Calculated properties

Calculations on Ba3Mg3In2Ga (P-62m) (+3% biaxial strain in the (11-20) plane) with TM yield a calculated band gap of 0.00 eV.

Calculations on Ag2HfSO6 (Fm-3m) (at 5 GPa) with r²SCANh yield a calculated band gap of 3.69 eV.

With HSE06+D3(BJ), we obtain for AsS (P63mc) a calculated band gap of 0.00 eV. When AsS (α-realgar, P21/c) is measured, the band gap is 2.4 eV.

With r²SCAN+D3(BJ), we obtain for CuSbSe (Pmn21) a calculated band gap of 0.00 eV.

With PBEsol+SOC, we obtain for CeSF (P4/nmm) (+1.5% biaxial strain in the (001) plane) a calculated band gap of 0.00 eV. Measurements on unstrained CeSF (tetragonal, PbFCl type, P4/nmm) find an optical gap of 2.3 eV (diffuse reflectance).

With r²SCAN, we obtain for Cu3PSe4 (Pmn21) (+3% uniaxial strain along [100]) a calculated band gap of 0.33 eV. Measurements on unstrained Cu3PSe4 (Pmn21) find a band gap of 1.4 eV (powder, 295 K, diffuse reflectance).

Calculations on FeAlSn (I4mm) (on the lattice of FeAlGe) with r²SCAN yield a calculated band gap of 0.00 eV.

Calculations on Be2Mg3Se2Te3 (R3m) (+2% biaxial strain in the (0001) plane) with B3LYP yield a calculated band gap of 2.82 eV.

Calculations on Na2ScSbSe2S2 (P2/m) with CAM-B3LYP yield a calculated band gap of 4.29 eV.

With HSE, we obtain for MoWS4 (P-6m2) a calculated band gap of 1.46 eV. When MoWS4 (alloy, P63/mmc) is measured, the band gap is 1.4 eV (photoluminescence at ambient conditions).

With WC, we obtain for A15 Nb3Ge (Pm-3n) (-1% biaxial strain in the (111) plane) a calculated band gap of 0.00 eV. In experiments on unstrained Nb3Ge (A15, Pm-3n), the band gap is 0 eV (a metal, no gap).

With MS2, we obtain for Sn4GeSe5 (I4) a calculated band gap of 0.50 eV.

With HSE, we obtain for NaScTe2 (R-3m) a calculated band gap of 1.44 eV. In experiments on it, the band gap is 1.2 eV (powder, optical absorption).

With GGA-PBEsol, we obtain for fcc Fe (-1.5% uniaxial strain along [110], other dimensions held) a calculated band gap of 0.00 eV. Measurements on unstrained Fe (gamma, Fm-3m) find a band gap of 0 eV (metallic, no gap).

Calculations on Lu2Zr2S7 (Fd-3m) (on the lattice of La2Zr2S7) with vdW-DF2 yield a calculated band gap of 0.63 eV.

With r²SCAN, we obtain for TaIrNi2 (P4/mmm) (on the lattice of TaCoNi2) a calculated band gap of 0.00 eV.